Computed values

HSE06 gives AlCuGaHf (Pmmm) a compression modulus of 119 GPa.

GFN1-xTB (tight binding) gives InGa2Al2P5 (I-4m2) a lowest q = 0 optical phonon frequency ν_opt (minus sign if imaginary) of 60.00 1/cm.

r2SCAN predicts that HNZr (F-43m) has a volume of 10.5 Å^3/atom.

PBEsol gives Ni2Pt2W (C2/m) an E_form of -0.25 eV per atom.

r2SCAN predicts that ordered InAs0.25Sb0.75 (P-4m2) has a crystallographic density Dx of 5.569 g/cc, a mean nearest-neighbour distance of 2.778 Å, a unit-cell parameter a of 4.564 Å, a c of 12.87 Å and an avg. NN distance at the In site (4 neighbors) of 2.794 Å.

HSE06 gives MgPd5Se (P4/mmm) (remark: doubtful: it includes the strain energy of another functional's geometry) an E_form of -0.59 eV per atom.

PBEsol gives ordered Zr0.5Ti1.5AgCu (I4mm) a polycrystalline P-wave velocity of 5.260 km s⁻¹, a polycrystalline shear wave velocity of 2.729 km s⁻¹ and a θD from the mean sound velocity of 361.6 K.

rVV10 predicts that BrFGe (C2/m) has a volume of 23.8 Å^3/atom.

r2SCAN gives Au2MgSnSr (I-4m2) (constrained to the SrAu2ZnSn lattice) an electronic density of states near the Fermi level (within about 0.2 eV) of 0.502 states/eV per atom, a direction-averaged Drude plasma frequency of 5.019 eV, a free-carrier plasma energy in the ab plane of 5.034 eV, a c-axis Drude plasma frequency of 4.988 eV, a ρ0λ averaged over transport directions of 14.51 10⁻¹⁶ Ω m² and a ρ0λ within the basal plane of 13.48 10⁻¹⁶ Ω m².

r2SCAN predicts that Cu3SbTe4 (I-42m) has a volume of 27.9 Å^3/atom.

DD-RSH-CAM gives CdN2Si (I-42d) a computed band gap of 3.51 eV.

EAM (force field) predicts that PtTa5 (C2/m) has a compression modulus of 190 GPa.

PBEsol predicts that As2Ba3Br3PSr3 (Cm) (+3.6% (010) biaxial strain, out-of-plane dimension fixed) has a lowest q = 0 optical phonon frequency ν_opt (minus sign if imaginary) of 40.86 1/cm, an average high-frequency dielectric constant of 5.742 and a n_avg (long-wavelength limit, mean over directions) of 2.396.

r²SCAN+rVV10 gives Ag4CoNi (P4/mmm) (constrained to the CoNiCu4 lattice) a magnetic moment of 0.26 μB per atom.

r2SCAN predicts that KHF2 (R-3m) has an E_form of -2.41 eV per atom. Experiment gives KHF2 (I4/mcm) a formation enthalpy of -219.98 kcal/mol (298 K).

r²SCAN+rVV10 gives ordered CaI1.25Cl0.75 (Cm) a volume of 36.1 Å^3/atom.

MACE-MPA-0 (machine-learned potential) predicts that half-Heusler IrNbSn (-0.8% isotropic strain within the (001) plane) has a volume of 20.3 Å^3/atom.

PBEsol gives Al2CY6 (Fm-3m) a shear modulus (VRH average) of 45.42 GPa, a Young's modulus E in the Hill approximation of 109.8 GPa, an elastic tensor component C11 of 116.0 GPa, an elastic tensor component C12 of 36.21 GPa, an elastic tensor component C44 of 49.53 GPa and a ν (Hill average) of 0.209.

HSE06 gives Ba2CuO4Zn (P4/mmm) a computed band gap of 0.00 eV.

optB86b-vdW predicts that A15 Fe (+2.4% (001) biaxial strain, out-of-plane dimension fixed) has a magnetic moment of 2.45 μB per atom. Experimentally, unstrained Fe (Im-3m) has a saturation moment per atom of 2.22 μB (magnetization).

MACE-MPA-0 (machine-learned potential) gives CuGaSr2 (R3m) a volume of 33.8 Å^3/atom.

r2SCAN predicts that AuMg3Pt2 (P4/mmm) (+1.5% (110) biaxial strain, out-of-plane dimension fixed) has a lowest q = 0 optical phonon frequency ν_opt (minus sign if imaginary) of 53.88 1/cm.

LDA gives HfSSe5V2 (P3m1) a magnetic moment of 0.20 μB per atom.

PET-MAD-S 1.6 (machine-learned potential) predicts that Zn2Pb2AsP2Sb (C2) (remark: without LO-TO splitting) has a highest-frequency Γ mode without LO–TO splitting of 314 1/cm.

r²SCAN+D3(BJ) gives S2Zr (R-3m) (under an applied pressure of 1.5 GPa) (remark: without LO-TO splitting) a highest-frequency Γ mode without LO–TO splitting of 334 1/cm. When S2Zr (1T trigonal, P-3m1) at ambient pressure is measured, the highest zone-centre phonon is 334 cm⁻¹ (300 K, micro-Raman spectroscopy).

HSE06 gives Ni2TiAl (Fm-3m) an E_form of -0.64 eV per atom.

PBEsol predicts that D022 VAl3 (I4/mmm) (+2.25% shear strain between [100] and [001]) has an electronic density of states near the Fermi level (within about 0.2 eV) of 0.251 states/eV per atom, an average Fermi velocity of 2.002 10⁵ m/s, a strain-induced change in total energy of 2.440 meV/atom and a τ_shear of 2.415 GPa.

HSE06 predicts that AlN3P3Sb5 (P3m1) has a me* of 0.37 m0.

optB88-vdW predicts that Al2BLaOs2 (P4/mmm) has a lowest q = 0 optical phonon frequency ν_opt (minus sign if imaginary) of 82.50 1/cm.

PET-OMAD-S (machine-learned potential) gives KNaLi2Be4Sb2P2 (Cm) a θD from the mean sound velocity of 342.6 K.

r2SCAN gives Zr2RuSi2 (Immm) an electronic density of states near the Fermi level (within about 0.2 eV) of 0.514 states/eV per atom, a direction-averaged Drude plasma frequency of 3.434 eV and a ρ0λ averaged over transport directions of 17.14 10⁻¹⁶ Ω m².

LDA (VWN) gives AsAuSr2 (R-3m) a computed direct band gap of 0.347 eV.